compound & symmetry & system & functional & remark & calculated cell absorber E_g [eV] & experiment \\
\hline
ordered Ga0.75Al0.25Se & P6_3mc, no. 186 & light: 405, lifetime: 1, gap: G0W0, bands: semilocal & G0W0 from r²SCAN, with r²SCAN's spin-orbit correction & - & 2.31 & - \\
CuAlGeTe4 & I-4, no. 82 & light: sun, lifetime: 1, gap: G0W0, bands: semilocal & G0W0 from r²SCAN, with r²SCAN's spin-orbit correction & - & 0.63 & - \\
α-GeS & - & light: sun, lifetime: 1, gap: HSE06, bands: semilocal & HSE06, with r²SCAN's spin-orbit correction & - & 1.65 & band gap = 1.6 eV \\
Sb4SiSe8 & F-43m, no. 216 & - & HSE06, with r²SCAN's spin-orbit correction & - & 0.97 & - \\
ordered InTe0.5Se0.5 & P-6m2, no. 187 & - & HSE06, with r²SCAN's spin-orbit correction & - & 0.61 & - \\
Bi3SbS6 & P2_1/m, no. 11 & - & HSE06, with r²SCAN's spin-orbit correction & - & 1.26 & - \\
Bi3InSe6 & Pm, no. 6 & light: 638, lifetime: 1, gap: HSE06, bands: semilocal & HSE06, with r²SCAN's spin-orbit correction & - & 0.64 & Bi1.5In0.5Se3 (alloy, R-3m): band gap = 0.6 eV (film, optical) \\
ordered CuIn0.5Al0.5Se2 & I-4, no. 82 & - & HSE06, with r²SCAN's spin-orbit correction & - & 1.48 & - \\
tetragonal TlInTe2 & I4/mcm, no. 140 & - & HSE06, with r²SCAN's spin-orbit correction & - & 0.85 & band gap = 0.86 eV (indirect) \\
GeP2S6 & R3, no. 146 & light: sun, lifetime: 1, gap: G0W0, bands: semilocal & G0W0 from r²SCAN, with r²SCAN's spin-orbit correction & - & 1.97 & - \\
chalcopyrite MgSiAs2 & I-42d & - & HSE06, with r²SCAN's spin-orbit correction & - & 1.74 & optical gap = 1.83 eV (at an unstated temperature) \\
BeGeAsP & Cc, no. 9 & - & HSE06, with r²SCAN's spin-orbit correction & - & 1.33 & - \\
NdZnAsO & P4/nmm, no. 129 & - & HSE06, without spin-orbit coupling & 4f levels left out & 1.61 & band gap = 1.9 eV (optical) \\
Si3As4 & P-43m, no. 215 & light: lamp, lifetime: 1, gap: HSE06, bands: semilocal, shift: 0.21 & HSE06, with r²SCAN's spin-orbit correction and a shift set by hand & with an input set by hand & 1.09 & - \\
SmHO & P4/nmm & light: 405, lifetime: 1, gap: HSE06, bands: semilocal & HSE06, without spin-orbit coupling & 4f levels left out & 3.01 & - \\
LaIrO3 & Pnma, no. 62 & - & HSE06, with r²SCAN's spin-orbit correction & - & 2.22 & - \\
ScAsTe & Pnma, no. 62 & light: sun, lifetime: 10, gap: HSE06, bands: semilocal & HSE06, with r²SCAN's spin-orbit correction & - & 0.48 & - \\
YInSe3 & R3m, no. 160 & - & HSE06, with r²SCAN's spin-orbit correction & - & 1.35 & - \\
anti-Ruddlesden–Popper Ca4As2O & - & - & HSE06, with r²SCAN's spin-orbit correction & - & 1.86 & - \\
BaCu2Te2 & Pnma, no. 62 & light: sun, lifetime: 1, gap: G0W0, bands: semilocal & G0W0 from r²SCAN, with r²SCAN's spin-orbit correction & - & 0.94 & - \\
orthorhombic Sb2Se3 & Pnma & - & HSE06, with r²SCAN's spin-orbit correction & - & 1.32 & band gap = 1.2 eV (orthorhombic) \\
ScAlTe3 & Cmc2_1, no. 36 & - & HSE06, with r²SCAN's spin-orbit correction & - & 1.15 & - \\
AgMgGaSe3 & C222_1, no. 20 & light: 520, lifetime: 1, gap: HSE06, bands: semilocal & HSE06, with r²SCAN's spin-orbit correction & - & 2.01 & - \\
Na2GeS3 & P2_1/c, no. 14 & - & HSE06, with r²SCAN's spin-orbit correction & - & 3.68 & - \\